Calculations on the neutral Ni vacancy in PtPd3Ni2Si3 (Amm2) (36-atom cell) with GGA-PBEsol yield an average outward breathing displacement of the defect's nearest neighbours of -0.020 Å and a maximum host-atom displacement of 0.093 Å.

Calculations on a free-standing 2D crystal of Hf3S4Se2 (C2/m) (2 layers) with PBE+D3(BJ) yield a mean nearest-neighbor separation of 2.558 Å, an out-of-plane distance between the outermost atoms of 9.207 Å and a mean interlayer spacing ⟨d⟩ of 5.930 Å.

Calculations on BiSb3Se2Te4 (Cm) with PET-OMat-S (machine-learned potential) yield a compression modulus of 13 GPa.

Calculations on a (001)-oriented surface of C54 titanium disilicide (6.4 Å film) with GGA-PBE yield a surface energy γ of 1.9 J/m².

Calculations on Ti2GeSi3 (C2) with r²SCAN yield an electronic density of states near the Fermi level (within about 0.2 eV) of 0.341 states/eV per atom.

With DFT-LDA, we obtain for a free-standing 2D crystal of MoSTe (P63mc) (2 layers) a cleaving energy of 0.5 J/m².

Calculations on Cu3Cd3P4 (P-43m) with PBE+D3(BJ) yield an electronic density of states near the Fermi level (within about 0.4 eV) of 0.463 states/eV per atom.

Calculations on a (110)-oriented surface of chalcopyrite copper gallium selenide (4.0 Å film) with DFT-LDA (remark: doubtful: it includes the strain energy of another functional's geometry) yield a surface energy γ of 0.5 J/m².

With GGA-PBE, we obtain for a (001) slab of ScP (scandium monophosphide) (about 11 Å thick, with Ti for the outermost Sc) an electronic density of states near the Fermi level (within about 0.2 eV) of 0.467 states/eV per atom.

Measurements on Cu (Fm-3m) find a plasma energy of 8.4 eV (300 K, infrared Drude fit). Calculations on Cu (Fm-3m) with GGA-PBE yield an electronic density of states near the Fermi level (within about 0.4 eV) of 0.334 states/eV per atom, an orientationally averaged unscreened plasma frequency of 8.921 eV and a direction-averaged resistivity scaling figure of merit (ρ0λ) of 6.769 10⁻¹⁶ Ω m².

With GGA-PBE, we obtain for the neutral O vacancy (next to 6 Zn) in MgZn3O4 (Pm-3m) (32-atom cell, from the pure elements) a defect formation energy of 3.8 eV.

With HSE, we obtain for a (11-20)-oriented surface of AlBAs2 (R3m) (3.7 Å film) an ionization potential (IP) of 6.0 eV.

When Ge (Fd-3m) is measured, the volume is 22.63 Å³/atom (diffraction). With GGA-PBEsol, we obtain for Ge (germanium) (Cmcm) a mean atomic volume of 25 Å3/atom.

Calculations on Sn substituting for Ga in InGaAl2N4 (P-42m) (under +1% of biaxial strain in the (001) plane, 1 in 4) with r²SCAN yield a computed largest spacing between adjacent energy levels near the Fermi level of 1.966 eV and a computed energy separation between the highest filled and lowest empty states of 0.000 eV.

Calculations on a (001)-oriented surface of PdSn4 (Ccce) (9.8 Å film) with PET-OMat-S (machine-learned potential) yield a surface energy γ of 0.6 J/m².

With EAM (force field), we obtain for PdPt2Au2Ag (Amm2) a G_VRH of 41.35 GPa, an isotropic Young's modulus in the Voigt–Reuss–Hill (VRH) scheme of 115.3 GPa, a largest normal-mode wavenumber at the simulation cell's Brillouin-zone center of 178.7 cm-1 and an energy of mixing ΔE_mix (reference states: Pt3Au2Ag and Pd3Au2Ag, both in space group Amm2) of -2.889 meV/atom.

Calculations on Mg3MnZn2O6 (P3m1) with GGA-PBEsol (remark: not the ground state) yield an electronic density of states near the Fermi level (within about 0.4 eV) of 0.044 states/eV per atom, a spin polarisation in the vicinity of the Fermi level of 61.33 % and a largest single-site spin moment (m_max) of 3.813 μB.

Calculations on the neutral Al vacancy (site 2 of 2) in Ga3Al2N5 (R3m) (40-atom cell, from the pure elements) with SevenNet-l3i5 (machine-learned potential) yield a defect formation energy of 8.8 eV.

Calculations on VW3Si8 (Immm) with SevenNet-0 (machine-learned potential) yield a mean atomic volume of 13 Å3/atom.

With GGA-PBEsol, we obtain for N on the O site (next to 1 Cd, 2 Mg and 1 Zn) in MgCdZn2O4 (Pm) (1 in 16) (remark: doubtful) a largest single-site spin moment (m_max) of 0.432 μB.

Calculations on Bi on the Te site in a sheet of ZrSeTe (under -2% of biaxial strain in its plane, 8.33% Bi) with GGA-PBE (remark: doubtful) yield a work function Φ of 4.9 eV.

Calculations on a (11-20)-oriented surface of ZnSiN2 (zinc silicon nitride) (P3m1) (9.1 Å film) with GGA-PBE yield an ionization potential (IP) of 5.0 eV.

Calculations on Pd2GeSi (Pmn21) with GGA-PBE yield an enthalpy of formation of -0.5 eV per atom.

With GFN1-xTB (tight binding), we obtain for Cl substituting for Se in NbMoS3Se (P3m1) (1 in 4) (remark: doubtful: it relaxed to a cell whose proportions differ from the given one's by over 8%) an electronic density of states near the Fermi level (within about 0.4 eV) of 0.419 states/eV per atom.